Computed values

IrCo4Ag [#156] by DFT (PBEsol) => second-order elastic constant C13 122.7 GPa, second-order elastic constant C33 363.1 GPa, second-order elastic constant C44 57.18 GPa, largest atomic spin magnetic moment 1.719 μB, ν (Hill average) 0.321, longitudinal sound speed in the polycrystalline material 5.370 km/s
ordered Ga0.2Al0.8Sb [#119] by r2SCAN meta-GGA => second-order elastic constant C13 40.17 GPa, second-order elastic constant C33 86.41 GPa, second-order elastic constant C44 41.57 GPa, ν (Hill average) 0.253, empirically predicted hardness H_V 4.978 GPa, longitudinal sound speed in the polycrystalline material 4.736 km/s
CaZn2Ga [#166], on the lattice of CaCu2Ga by HSE06 hybrid DFT => second-order elastic constant C13 41.27 GPa, second-order elastic constant C33 63.99 GPa, second-order elastic constant C44 26.14 GPa, ν (Hill average) 0.310, longitudinal sound speed in the polycrystalline material 4.384 km/s, polycrystalline transverse sound velocity 2.299 km/s
Sr3Fe2O4Br2 [I4/mmm] by r2SCAN meta-GGA => second-order elastic constant C13 20.13 GPa, second-order elastic constant C33 24.73 GPa, second-order elastic constant C44 26.79 GPa, largest atomic spin magnetic moment 3.487 μB, ν (Hill average) 0.203, longitudinal sound speed in the polycrystalline material 4.073 km/s
Hf6VCrMn8 [#139], on the lattice of Ti6VCrMn8 by DFT (PBEsol) => second-order elastic constant C13 229.5 GPa, second-order elastic constant C33 532.2 GPa, second-order elastic constant C44 79.78 GPa, largest atomic spin magnetic moment 0.094 μB, ν (Hill average) 0.352, longitudinal sound speed in the polycrystalline material 5.881 km/s
CoPt4Zn [#123] by rVV10 => second-order elastic constant C13 162.7 GPa, second-order elastic constant C33 258.6 GPa, second-order elastic constant C44 81.79 GPa, largest atomic spin magnetic moment 2.018 μB, element-resolved orbital moment for the most magnetic element 0.047 μB, ν (Hill average) 0.335
Na2MgTiS4 [#121] by DFT (PBEsol) => second-order elastic constant C13 14.59 GPa, second-order elastic constant C33 116.2 GPa, second-order elastic constant C44 3.85 GPa, ν (Hill average) 0.365
IrPd [#141] by DFT (PBEsol) => second-order elastic constant C13 228.8 GPa, second-order elastic constant C33 447.2 GPa, second-order elastic constant C44 158.4 GPa, ν (Hill average) 0.305, longitudinal sound speed in the polycrystalline material 5.213 km/s, polycrystalline transverse sound velocity 2.759 km/s
Rb2HgSnSe4 [#121], on the lattice of K2HgSnSe4 by DFT (PBEsol) => second-order elastic constant C13 15.86 GPa, second-order elastic constant C33 69.11 GPa, second-order elastic constant C44 12.20 GPa, ν (Hill average) 0.287, longitudinal sound speed in the polycrystalline material 2.857 km/s, polycrystalline transverse sound velocity 1.560 km/s
Ga2AlAs2P [P3m1] by DFT (PBEsol) => second-order elastic constant C13 33.89 GPa, second-order elastic constant C33 163.7 GPa, second-order elastic constant C44 35.07 GPa, ν (Hill average) 0.257, empirically predicted hardness H_V 6.591 GPa, longitudinal sound speed in the polycrystalline material 5.511 km/s
CO2 [#166] by HSE06+D3 => second-order elastic constant C13 -0.01 GPa, second-order elastic constant C33 14.95 GPa, second-order elastic constant C44 2.42 GPa, ν (Hill average) 0.243 [expt.: CO2 (Pa-3): Poisson's ratio 0.26 (80 K)]
TaRh2Al [#123] by DFT (PBEsol) => second-order elastic constant C13 173.5 GPa, second-order elastic constant C33 364.7 GPa, second-order elastic constant C44 136.6 GPa, ν (Hill average) 0.288, longitudinal sound speed in the polycrystalline material 5.719 km/s, polycrystalline transverse sound velocity 3.121 km/s
HfTiNbSn [P4mm] by DFT (PBEsol) => second-order elastic constant C13 97.15 GPa, second-order elastic constant C33 189.2 GPa, second-order elastic constant C44 75.40 GPa, ν (Hill average) 0.316, longitudinal sound speed in the polycrystalline material 4.581 km/s, polycrystalline transverse sound velocity 2.374 km/s
VCu3 [#194] by DFT (PBEsol) (remark: not the ground state) => second-order elastic constant C13 96.72 GPa, second-order elastic constant C33 296.5 GPa, second-order elastic constant C44 64.54 GPa, largest atomic spin magnetic moment 1.209 μB, ν (Hill average) 0.334, longitudinal sound speed in the polycrystalline material 5.418 km/s
YIrP [#187] by r2SCAN meta-GGA => second-order elastic constant C13 98.95 GPa, second-order elastic constant C33 148.3 GPa, second-order elastic constant C44 53.05 GPa, ν (Hill average) 0.339, longitudinal sound speed in the polycrystalline material 4.879 km/s, polycrystalline transverse sound velocity 2.407 km/s
Cs5AgAs2 [#166] by DFT (PBEsol) => second-order elastic constant C13 5.53 GPa, second-order elastic constant C33 37.30 GPa, second-order elastic constant C44 3.55 GPa, ν (Hill average) 0.329, longitudinal sound speed in the polycrystalline material 2.228 km/s, polycrystalline transverse sound velocity 1.125 km/s
CdZnSe2 [P4/mmm] by N12 => second-order elastic constant C13 47.37 GPa, second-order elastic constant C33 105.1 GPa, second-order elastic constant C44 29.32 GPa, ν (Hill average) 0.311, longitudinal sound speed in the polycrystalline material 3.968 km/s, polycrystalline transverse sound velocity 2.079 km/s
CsKNaSb [#164] by r2SCAN meta-GGA => second-order elastic constant C13 7.30 GPa, second-order elastic constant C33 19.46 GPa, second-order elastic constant C44 8.26 GPa, ν (Hill average) 0.234, longitudinal sound speed in the polycrystalline material 2.824 km/s, polycrystalline transverse sound velocity 1.664 km/s
Ti4FeCu3 [#123] by DFT (PBEsol) => second-order elastic constant C13 146.4 GPa, second-order elastic constant C33 173.3 GPa, second-order elastic constant C44 59.28 GPa, largest atomic spin magnetic moment 0.500 μB, ν (Hill average) 0.386, longitudinal sound speed in the polycrystalline material 5.555 km/s
Ba4AsTe2I [I4/mmm] by r2SCAN meta-GGA => second-order elastic constant C13 10.26 GPa, second-order elastic constant C33 58.41 GPa, second-order elastic constant C44 11.23 GPa, ν (Hill average) 0.258, longitudinal sound speed in the polycrystalline material 3.236 km/s, polycrystalline transverse sound velocity 1.849 km/s
Gd3O [#182] by DFT (PBEsol) => second-order elastic constant C13 35.59 GPa, second-order elastic constant C33 108.6 GPa, second-order elastic constant C44 32.25 GPa, largest atomic spin magnetic moment 7.046 μB, ν (Hill average) 0.269, longitudinal sound speed in the polycrystalline material 3.480 km/s
Mn6CO2 [#162], at 10 GPa by DFT (PBEsol) => second-order elastic constant C13 165.1 GPa, second-order elastic constant C33 303.4 GPa, second-order elastic constant C44 111.9 GPa, largest atomic spin magnetic moment 1.955 μB, ν (Hill average) 0.323, longitudinal sound speed in the polycrystalline material 6.509 km/s
In2GaAl2N5 [#119] by r2SCAN meta-GGA => second-order elastic constant C13 143.2 GPa, second-order elastic constant C33 243.8 GPa, second-order elastic constant C44 115.9 GPa, ν (Hill average) 0.288, empirically predicted hardness H_V 13.17 GPa, longitudinal sound speed in the polycrystalline material 7.225 km/s
Li2SiSeO6 [#146], on the lattice of Li2SiTeO6 by r2SCAN meta-GGA => second-order elastic constant C13 -3.59 GPa, second-order elastic constant C33 88.85 GPa, second-order elastic constant C44 16.71 GPa, ν (Hill average) 0.227